[phonons alone in PBEsol, at 300 K] Hf₂SiAsTe₂ [P4̄m2, no. 115]: electron mean free path at 300 K = 15.7 nm
[HSE06] Rb₂NbVO₆ [P2₁/m, no. 11]: calculated E_g (direct) = 4.77 eV
[r2SCAN+rVV10] RbInSe₂ [I4/mcm, no. 140]: calculated electronic band gap = 2.24 eV
[HSE06] Ag₃BiI₆ [P312, no. 149]: total magnetic moment per atom = 0.00 Bohr magnetons per atom
[HSE06] KSb4O6Br [P6/mmm]: calculated electronic band gap = 3.68 eV
[HSE06] CsZnPS₄ [I222, no. 23]: calculated E_g (direct) = 4.00 eV
[AMSET (r2SCAN's bands fitted to HSE06's, with spin-orbit coupling)] Li₆BeO₄ [Pban, no. 50], temperature: 300, bands: hse06, carriers: holes, doping: 19: AMSET thermopower at 300 K for 10¹⁹ cm⁻³ hole doping = 405 μV/K, maximum p-type power factor at 300 K from AMSET = 14.5 μW/(cm K²), peak p-type ZT at 300 K with an assumed lattice thermal conductivity = 0.26
[r2SCAN] SrLa₃Si₄ [Amm2, no. 38]: calculated density = 4.85 g/cc, cohesive energy per atom = 4.76 eV/atom
[r2SCAN+rVV10] AgAuF₄ [P4/mbm, no. 127]: dn_avg/dP = 41.58 10⁻³ per GPa, maximum stress-optic coefficient = 28.7 per TPa, max. AOFM for longitudinal acoustic waves = 205.17 10⁻¹⁵ s³/kg, maximum n⁷p²/(ρv) for Brillouin scattering = 4354.2 10⁻⁹ m² s/kg
[r2SCAN] CaAuSb [P63/mmc]: calculated density = 7.75 g/cc, cohesive energy per atom = 3.60 eV/atom, total DOS at the Fermi energy = 0.04 per eV per atom
[PBEsol with the coupling to phonons] Ca2ZnSi3 [Imm2]: linear specific heat coefficient = 5.58 mJ/(mol K²)
[PBEsol] LiCaSb [P6₃mc, no. 186]: heat of formation = -0.95 eV/atom
[r2SCAN+rVV10, averaged at 300 K] Li2BaSrBi2 [P-6m2]: average hole effective mass = 0.26 m0
[r2SCAN] NaTlO2 [R-3m]: mean atomic volume = 13.4 Å³ per atom
[PBEsol] LiRu₂Rh₂ [R3̄m, no. 166]: intrinsic resistivity at 300 K = 7.9 uOhm cm
[r2SCAN] KC8 [Pmmm]: heat of formation = -0.05 eV/atom [expt.: KC8 (Fddd): formation enthalpy -32.1 kJ/mol]
[PBEsol] MoO₃ [P31m, no. 157]: heat of formation = -1.97 eV/atom [expt.: MoO3 (Pnma): formation enthalpy -745.3 kJ/mol (298 K, Kubaschewski thermochemical tables)]
[PBEsol, for one domain at 0 K] RbTaOCl4 [P4]: absolute c-axis piezoelectric strain coefficient d_33 = 33.4 pC/N
[r2SCAN+rVV10] Ca₃PbSe₄ [I4/mmm, no. 139]: total magnetic moment per atom = 0.00 Bohr magnetons per atom
[r2SCAN] K₂ZnTe₂ [Ibam, no. 72]: calculated E_g (direct) = 2.56 eV [expt.: band gap 3.0 eV (powder, optical)]
[r2SCAN] PaO [Pm3̄m, no. 221] (remark: the magnetic order is undecided): total magnetic moment per atom = 0.35 Bohr magnetons per atom
[HSE06+D3] MoTe₂ [R3m, no. 160]: heat of formation = -0.33 eV/atom [expt.: MoTe2 (P21/m): formation enthalpy -84 kJ/mol (powder, 298.15 K, quoted from O'Hare and Hope)]
[PBE] LiScPt [F4̄3m, no. 216]: calculated density = 6.83 g/cc, E_hull (compound itself excluded from the hull) = 144 meV atom⁻¹, cohesive energy per atom = 4.42 eV/atom, total DOS at the Fermi energy = 0.34 per eV per atom
[r2SCAN+rVV10] Tl₄SrV₂O₈ [I4₁/a, no. 88]: heat of formation = -2.07 eV/atom